Simulation summary

crystal; symmetry; system; measured; method; result
Ge3 Sb1 Te5 Tl1; R3m, no. 160; -; -; hybrid DFT (HSE06); calculated E_gap 0.68 eV
minium (Pb3O4); -; -; volume = 18.20 Å³/atom (293 K, diffraction); DFT (r2SCAN); atomic volume 18.8 Å^3/atom
N1 Si1 Zr3; Cmcm, no. 63; -; -; r2SCAN+rVV10; enthalpy of formation -1.34 eV/atom
SrCu4Zn8; I4/mmm; -; -; DFT (r2SCAN); "crystal density 7.42 g/cm3; energy above the lowest-energy combination of other phases 50 meV per atom; cohesive energy of the solid 2.38 eV/atom; N(E_F) 0.40 per eV per atom"
Al2 S6 Zn3; R3, no. 146; (11-20) facet; -; DFT (r2SCAN); E_surf 0.61 J/m2
Mo1 Se1 Te1; P-3m1, no. 164; (0001) facet; -; r2SCAN+rVV10; "semilocal EA 4.58 eV; depth of the valence band maximum below the vacuum level in semilocal DFT 4.94 eV"
Pd1 Te1; P42/m, no. 84; (101) facet; -; r2SCAN+rVV10; E_surf 0.66 J/m2
Ca2 Cu1 Ga1; P21/m, no. 11; -; -; DFT (PBEsol); enthalpy of formation -0.27 eV/atom